{"formula": "orthorhombic KNb3O8", "sg": "Cmcm", "xc": "r2SCAN+D4", "remark": "the highest of several in any direction", "longitudinal optical phonon frequency at the Γ point [cm^-1]": 1005}
{"formula": "D022 VAl3", "sg": "I4/mmm", "xc": "MACE-MPA-0 (a learned potential that was trained on PBE), at its own relaxed structure and not DFT's", "formation energy from the elements [eV atom⁻¹]": -0.27, "measured": "formation enthalpy -111 kJ/mol (at 298 K, by calorimetry)"}
{"formula": "CsCl-type TiFe", "xc": "HSEsol", "average volume per atom [A^3/atom]": 13.9, "measured": "volume 13.18 Å³/atom (diffraction)"}
{"formula": "grossular (Ca3Al2Si3O12)", "xc": "PBE+D3", "modulus of elasticity in shear (isotropic) [GPa]": 102, "polycrystalline Young's modulus E [GPa]": 251, "Poisson coefficient ν in the isotropic approximation": 0.239, "C11 [GPa]": 305, "C12 [GPa]": 88.1, "C13 [GPa]": 88.1, "measured": "shear modulus 108.9 GPa (grossular, garnet, single crystal, 298 K, 99 mol% grossular), Poisson's ratio 0.24 (grossular, isotropic mean value for mineral), C11 321.7 GPa (grossular, garnet, single crystal, 298 K, 99 mol% grossular), C12 92.2 GPa (grossular garnet, single crystal, 300 K)"}
{"formula": "SrHI3O9", "sg": "P21/c", "xc": "r2SCAN+D4", "unit cell dimension a [angstrom]": 7.042, "cell length b [angstrom]": 15.939, "c lattice constant [angstrom]": 7.327, "unit-cell angle β [degrees]": 93.42}
{"formula": "theta-Fe4Al13", "sg": "C2/m", "xc": "PBE", "formation energy from the elements [eV atom⁻¹]": -0.32}
{"formula": "tetragonal HgF", "sg": "I4/mmm", "xc": "MACE-MPA-0 (a learned potential that was trained on PBE), at its own relaxed structure and not DFT's", "average volume per atom [A^3/atom]": 21.3, "measured": "volume 18.25 Å³/atom (diffraction)"}
{"formula": "monoclinic Na2In2GeS6", "sg": "Cc", "xc": "revPBE", "average volume per atom [A^3/atom]": 28.1, "measured": "volume 25.07 Å³/atom (293 K, diffraction)"}
{"formula": "monticellite (CaMgSiO4)", "xc": "PBEsol", "unit cell dimension a [angstrom]": 11.074, "cell length b [angstrom]": 6.353, "c lattice constant [angstrom]": 4.820, "measured": "a = 11.105, b = 6.381, c = 4.821 Å (diffraction, on the paper's own axes)"}
{"formula": "tetragonal Fe2As", "sg": "P4/nmm", "xc": "r2SCANh", "remark": "in its own antiferromagnetic order", "net spin moment [μ_B/atom]": 0.00}
{"formula": "rhombohedral CsGeI3", "sg": "R3m", "xc": "revPBE+D3", "unit cell dimension a [angstrom]": 8.363, "c lattice constant [angstrom]": 10.484, "measured": "a = 8.358, c = 10.61 Å (293 K, diffraction)"}
{"formula": "CuSO4", "sg": "Pnma", "xc": "r2SCAN0", "average volume per atom [A^3/atom]": 11.2, "measured": "volume 11.27 Å³/atom (100 K, diffraction)"}
{"formula": "chalcopyrite ZnSnP2", "sg": "I-42d", "xc": "r²SCAN", "formation energy from the elements [eV atom⁻¹]": -0.28, "measured": "formation enthalpy -86.6 kJ/mol"}
{"formula": "orthorhombic SiS2", "sg": "Ibam", "xc": "PET-OMATPES (a learned potential that was trained on r2SCAN), at its own relaxed structure and not DFT's", "formation energy from the elements [eV atom⁻¹]": -0.76, "measured": "formation enthalpy -250.6 kJ/mol (298 K)"}
{"formula": "monoclinic KYbSiS4", "sg": "P2_1", "xc": "PBE0", "spin magnetic moment of Yb [μB]": 0.96}
{"formula": "tetragonal LiGdF4", "sg": "I4_1/a", "xc": "B3LYP", "ε_∞": 2.22}
{"formula": "Heusler Pd2ZrAl", "xc": "SCAN", "formation energy from the elements [eV atom⁻¹]": -0.93}
{"formula": "cubic BaTiO3", "sg": "Pm-3m", "xc": "vdW-DF-cx", "formation energy from the elements [eV atom⁻¹]": -3.31, "measured": "BaTiO3 (P4mm): formation enthalpy -1647 kJ/mol, or -3.414 eV/atom (298 K)"}
{"formula": "7M-Ca2Ta2O7", "xc": "revPBE+D3", "average volume per atom [A^3/atom]": 13.0, "measured": "Ca2Ta2O7 (Fd-3m): volume 12.67 Å³/atom (diffraction)"}
{"formula": "spinel ZnFe2O4", "xc": "LAK", "average volume per atom [A^3/atom]": 11.0, "measured": "volume 10.74 Å³/atom (diffraction)"}
{"formula": "monoclinic MoOCl2", "sg": "C2/m", "xc": "LDA", "unit cell dimension a [angstrom]": 12.416, "cell length b [angstrom]": 3.731, "c lattice constant [angstrom]": 6.414, "unit-cell angle β [degrees]": 105.83, "measured": "a = 12.721, b = 3.755, c = 6.524 Å (monoclinic NbOCl2-type layered, on the paper's own axes)"}
{"formula": "orthorhombic HgCl2", "sg": "Pnma", "xc": "PET-MAD (a learned potential that was trained on r2SCAN), at its own relaxed structure and not DFT's", "formation energy from the elements [eV atom⁻¹]": -0.80, "measured": "formation enthalpy -55 kcal/mol (HgCl2 type, 298 K)"}
{"formula": "hexagonal WC", "xc": "HSEsol", "average volume per atom [A^3/atom]": 10.2, "measured": "volume 10.38 Å³/atom (diffraction)"}
{"formula": "orthorhombic ErFeO3", "sg": "Pnma", "xc": "r²SCAN", "average volume per atom [A^3/atom]": 11.0, "measured": "volume 11.15 Å³/atom (diffraction)"}
{"formula": "galena (PbS)", "sg": "Fm-3m", "xc": "r2SCANh", "remark": "of the electrons alone, at long wavelengths", "index of refraction": 3.60, "optical anisotropy Δn": 0.000, "measured": "refractive index 3.88 (at 413.3 nm)"}
{"formula": "rock-salt NbC", "sg": "Fm-3m", "xc": "vdW-DF2", "remark": "the same as its TO mode, since it is a metal in this method", "longitudinal optical phonon frequency at the Γ point [cm^-1]": 458}
{"formula": "tetragonal PdSe", "sg": "P4_2/mbc", "xc": "BLYP", "formation energy from the elements [eV atom⁻¹]": -0.31}
{"formula": "orthorhombic CsYCdSe3", "sg": "Cmcm", "xc": "r2SCANh", "unit cell dimension a [angstrom]": 4.276, "cell length b [angstrom]": 16.111, "c lattice constant [angstrom]": 11.165, "measured": "a = 4.239, b = 15.819, c = 11.064 Å (153 K, diffraction, on the paper's own axes)"}
{"formula": "Ir", "xc": "vdW-DF3-opt2", "compression modulus [GPa]": 367, "measured": "bulk modulus 360 GPa (fcc)"}
{"formula": "Cs2NaBiCl6", "sg": "Fm-3m", "xc": "r2SCAN+D4", "formation energy from the elements [eV atom⁻¹]": -1.91}
{"formula": "trippkeite (CuAs2O4)", "xc": "r2SCAN+rVV10", "unit cell dimension a [angstrom]": 8.548, "c lattice constant [angstrom]": 5.526, "measured": "a = 8.59, c = 5.57 Å (trippkeite, single crystal, X-ray diffraction)"}
{"formula": "Pt2B", "sg": "P63/mmc", "xc": "PBE", "formation energy from the elements [eV atom⁻¹]": -0.18}